Calculated properties

PET-MAD-S 1.6 (machine-learned potential) predicts that a neutral Rh-on-Ga antisite (12-fold site) in Rh2Ga5 in P-1 (28-atom cell, Ga-rich) has a defect formation enthalpy ΔHf of 1.51 eV. MS1 predicts that the (010) surface of La2ScInO6 in P21/c (11.3 Å film) has a calculated bandgap energy of 3.16 eV. GGA-PBEsol gives neutral ruthenium on the sodium site in Na2RuF6 in P-31m, trigonal (27-atom supercell, elemental reference states) a defect formation enthalpy ΔHf of 5.77 eV. vdW-DF3-opt1 predicts that a substitutional palladium impurity at the platinum site in LiBa2PtO6 in Fm-3m, cubic (on 1 of 4 sublattice sites) has an energy of substitution of 1.81 eV. HSE06 predicts that the (100) surface of Y2HfP3 in I4/mmm (11.6 Å film) has a work function of 3.36 eV. r²SCAN gives InAl2N2P in Cm a unit-cell edge length a of 12.79 Å, a b-axis lattice constant of 3.484 Å and a c-axis length of 8.258 Å. HSE06 gives 1T-HfS2 a calculated largest spacing between adjacent energy levels near the Fermi level of 1.852 eV and a calculated energy gap between occupied and unoccupied states of 1.852 eV. In the lab, it shows a band gap of 1.99 eV (1T, CdI2-type, 300 K, optical absorption). r²SCAN gives the (100) surface of Zr2N2O in I4/mmm (10.0 Å film) a calculated minimum vertical band gap of 2.835 eV. r²SCAN gives neutral magnesium on the iridium site (4-fold site) in Mg2Ir5AlB2 in P4/mbm, tetragonal (cell size N_atoms = 40) an average nearest-neighbor outward relaxation at the defect site of 0.138 Å and a largest displacement of a host atom of 0.146 Å. HISS gives the (11-20) Co3Ni2Ag surface in P-6m2, hexagonal (film thickness 7.6 Å) (remark: doubtful: the cells may be in different spin or electronic states, so their differences needn't come from the stated change) an electronic density of states near the Fermi level (within about 0.2 eV) of 0.180 states/eV per atom, a degree of spin polarisation around EF of 38.19 % and a maximum spin magnetic moment on a single atom of 2.144 μ_B. r²SCAN gives the (100) ThCuPO surface in P4/nmm, tetragonal (film thickness 5.8 Å) a work function of 3.38 eV. r²SCAN gives the (11-20) Hf2ZrNbN4 surface in P-6m2, hexagonal (film thickness 7.7 Å) an electronic density of states near the Fermi level (within about 0.2 eV) of 0.413 states/eV per atom.